First-principles data

[r2SCAN] MoPt2-type Pt2V: heat of formation = -0.61 eV/atom; vs experiment: formation enthalpy = -111.6 kJ/mol (direct synthesis calorimetry at 1473 K)
[G0W0 from r2SCAN] Pb2CaO2Br2 (Pnma): bandgap calculated with G0W0 = 4.48 eV
[r2SCAN] Al6Fe6Y (Immm): crystallographic density D_x = 5.27 g/cm³, energy relative to competing phases = -1 meV per atom, crystal binding energy relative to isolated atoms = 4.46 eV/atom, total density of states (TDOS) at E_F = 0.45 per eV per atom
[r2SCAN] Ga2Fe3Mn (Cmmm): mean formation energy of a set of vacancies = 1.42 eV
[G0W0 from r2SCAN] Zn2P2S6 (R-3): bandgap calculated with G0W0 = 3.54 eV; vs experiment: Zn2P2S6 (C2/m): optical gap = 3.3 eV (taking the gap as direct, at room temperature, from a Tauc plot of absorption, on a single crystal)
[r2SCAN] Mo3CsS3 (P6_3/m), (31-40) slab: WF = 3.09 eV
[r2SCANh] B16As8P7N (I-4): net spin moment = 0.00 μB/atom
[r2SCANh] HfV3O9 (P21/c) (remark: the magnetic order is undecided): net spin moment = 0.00 μB/atom
[r2SCAN+U] NiBaO2 (Cmcm), (010) slab, non-spin-polarized: γ_surf = 0.66 J m-2
[r2SCAN] SmNi2Sb2 (P4/nmm): heat of formation = -0.66 eV/atom
[r2SCAN+rVV10] C4P2F12 (P21/c), (12-1) surface: γ_surf = 0.11 J m-2
[r2SCAN+rVV10] K7Cs6 (P6_3/mmc), (10-14) slab: γ_surf = 0.12 J m-2
[HSE06] CrBe15S16 (R3m): calculated band-gap energy = 1.94 eV
[the study of adsorption in BEEF-vdW (on RPBE's structures)] La7Ni3 (P63mc), (10-10) surface: standard deviation of the hydrogen adsorption energy over the BEEF-vdW ensemble = 0.11 eV, BEEF-vdW ensemble standard deviation of the CO adsorption energy = 0.39 eV, BEEF-vdW ensemble spread of the difference between the H* and CO* binding energies = 0.29 eV
[G0W0 from r2SCAN, before the exciton] chalcopyrite MgSiAs2: calculated G₀W₀ quasiparticle gap (excitonic effects neglected) = 2.12 eV
[r2SCAN] perovskite GaLuO3, (010) slab: γ_surf = 1.52 J m-2
[r2SCAN] ZnMg2S3 (Cmc2_1), (010) slab: γ_surf = 0.58 J m-2
[r2SCAN] AlMo2Ge3 (P1): mean atomic volume = 15.0 Å3/atom
[r2SCAN] Bi3AuO6 (P2/m): heat of formation = -1.02 eV/atom
[HSE06] ZnTmCsTe3 (Cmcm) (remark: 4f levels left out): calculated smallest direct gap = 2.11 eV, calculated band gap in the presence of spin-orbit coupling = 1.85 eV
[a fit to the RPA's screening (on r2SCAN's bands)] CdMg2O3 (P-3m1): inverse screening length = 1.44 Å⁻¹
[r2SCAN] Mn3CoRu2As3 (Amm2): heat of formation = -0.34 eV/atom
[r2SCAN+rVV10] RbAgHfTe3 (P21/m): net spin moment = 0.00 μB/atom
[G0W0 with spin-orbit coupling] spinel CdY2Se4: calculated band-gap energy = 1.89 eV
[HSE06] Sn12HfSr3O16 (P1): calculated smallest direct gap = 0.76 eV
[r2SCAN] tetragonal Mo2B (I4/mcm), (001) surface: γ_surf = 3.00 J m-2
[r2SCAN] Ti5SiSb2 (I4/mcm): bulk modulus K = 131 GPa
[PBEsol] ZnZr8Hf2Sb5 (I422), face: (0 0 1): ⟨γ⟩_Wulff = 1.66 J m-2, Wulff area fraction of the main facet family = 29 %, equilibrium morphology flatness = 1.07, equilibrium crystal shape (ECS) elongation = 1, sphericity (Wulff construction) = 0.98, formation energy of a 5-nanometer particle = -0.435 eV/atom
[r2SCAN] Cu11Y3 (Immm), (001) slab: γ_surf = 1.39 J m-2
[band alignment in G0W0 (on r2SCAN's bands)] LuGaB2O6 (R-3), (10-14) slab: ionisation potential of the most stable crystal face from one-shot GW = 9.23 eV, G0W0 electron affinity = 1.27 eV
[r2SCAN+rVV10] Cd2GeSiAs4 (I-4): bulk modulus K = 67 GPa
[r2SCAN+rVV10] CaSbF5 (Cmcm), (011) slab: γ_surf = 0.45 J m-2